Simulation summary

formula, symmetry, case, method, remark, volume per atom [Å^3/atom], experimental value
SnB2TiO6, "R-3, No. 148", +0.8% biaxial strain parallel to (11-20), r²SCAN+rVV10, -, 11.1, -
Ti2Pb, "Cmcm, No. 63", -, r2SCAN meta-GGA, -, 19.1, -
ordered Ta0.5Nb0.5Mo4, "P-1, No. 2", -, r2SCAN meta-GGA, -, 16.0, -
TiCo2P2, P-3m1, -, vdW-DF3-opt2, -, 12.8, -
Ga2Se2Te, I41md, +4.5% biaxial strain in the (100) plane, DFT (PBEsol), -, 30.3, unstrained Ga2Se2Te (I41md): volume = 28.26 Å³/atom (diffraction)
NbSbP2O10, P4mm, -1.6% biaxial strain in the (001) plane, DFT (PBEsol), -, 11.4, -
Mn2F3I, "Cm, No. 8", -, r²SCAN+rVV10, not the ground state, 21.2, -
Zn2Be3Te5, "I-4m2, No. 119", -, PET-OMAD-S+D3(BJ) (machine-learned potential), -, 23.5, -
La3AuGa2, P4/mmm, -2.25% biaxial strain in the (001) plane, DFT (PBEsol), -, 25.4, -
chalcopyrite CuGaSe2, I-42d, +1% biaxial strain in the (100) plane, DFT (PBEsol), -, 21.6, "unstrained CuGaSe2 (I-42d): volume = 21.76 Å³/atom (293 K, diffraction)"
ordered Si0.5Ge0.5, "Pmma, No. 51", -, optB88-vdW, -, 22.2, -
GeBiTe2Se, "C2, No. 5", -, BEEF-vdW, -, 35.8, -
BaPt2Cd2, I4/mmm, at 3 GPa, HSE06 hybrid DFT, -, 23.1, -
LaCO, "C2/m, No. 12", -, r2SCAN meta-GGA, -, 17.2, -
tetragonal YSi2, -, -3% uniaxial strain parallel to [100], HSE06 hybrid DFT, -, 18.9, unstrained YSi2 (P6/mmm): volume = 17.71 Å³/atom (diffraction)
SnHg2TeSSe, "P21, No. 4", -, PET-MAD-S 1.6 (machine-learned potential), -, 32.0, -
Pd4Se, "P-421c, No. 114", -3% biaxial strain parallel to (001), r²SCAN+SOC, -, 15.6, -
SrN6, Fddd, at 2.5 GPa, DFT (PBEsol), -, 13.8, -
Rb2ZrClBr5, "I4mm, No. 107", -, PET-MAD-S 1.6 (machine-learned potential), -, 33.7, -
ScNbO4, Cmc21, -, HSE06 hybrid DFT, -, 12.6, -
ZnMoN2, "P63/mmc, No. 194", +0.5% biaxial strain parallel to (0001), DFT-LDA, -, 9.6, -
RaPH, "R3m, No. 160", -, r2SCAN meta-GGA, -, 27.2, -
PdSnSb2, "Cmmm, No. 65", -, HSE06 hybrid DFT, -, 24.4, -
Zn6TiO8, "Fm-3m, No. 225", -, DFT (PBEsol), -, 10.3, -
Na2ZnPbSeS3, "Cm, No. 8", -, PET-OMAD-S (machine-learned potential), -, 26.2, -
ZrV2C2, R-3m, -, HSE06 hybrid DFT, -, 11.6, -
LaAlSeS, Pm, -1.6% biaxial strain in the (001) plane, rSCAN, -, 23.4, -
MgBe2P2, P-3m1, -, LAK, -, 14.2, -
Sc4Ir3, "R-3m, No. 166", -, DFT (PBEsol), -, 18.2, -
ordered Ba0.5Ca0.5Se, "P63/mmc, No. 194", -, r2SCAN meta-GGA, -, 30.9, -
Mg4Hg2Te5S, "P1, No. 1", -, r2SCAN meta-GGA, -, 32.4, -
ordered AlSb0.5As0.5, "P4/mmm, No. 123", -1.2% uniaxial strain parallel to [110], PET-OMat-S (machine-learned potential), -, 21.2, -